Simulation summary

[PET-MAD-S 1.6 (machine-learned potential)] YAg (Cmcm): V/N = 24.7 Å³/atom; vs experimental value: YAg (Pm-3m): volume = 23.70 Å³/atom (diffraction)
[DFT-PBEsol] IrSi (P2_13): V/N = 13.2 Å³/atom; vs experimental value: IrSi (Pnma): volume = 13.99 Å³/atom (diffraction)
[DFT-PBE] Ga3Al2Sb2As3 (R3m): V/N = 26.4 Å³/atom
[DFT-PBEsol] rhombohedral KNbO3 (R3m), -2% uniaxial strain along [11-20]: V/N = 12.8 Å³/atom; vs experimental value: unstrained KNbO3 (P4mm): volume = 12.98 Å³/atom (diffraction)
[DFT-r2SCAN] Sr2HfRuO6 (P4/mmm): V/N = 13.1 Å³/atom
[DFT-PBEsol] CsBaI3 (Pnma), uniaxial strain ∥ [001]: -0.75%: V/N = 48.0 Å³/atom
[MACE-MPA-0 (machine-learned potential)] wurtzite BeSe, (0001) plane strained biaxially by +3%: V/N = 18.7 Å³/atom
[SevenNet-l3i5 (machine-learned potential)] NiZnInSb (P3m1), (0001) plane strained biaxially by +0.5%: V/N = 20.1 Å³/atom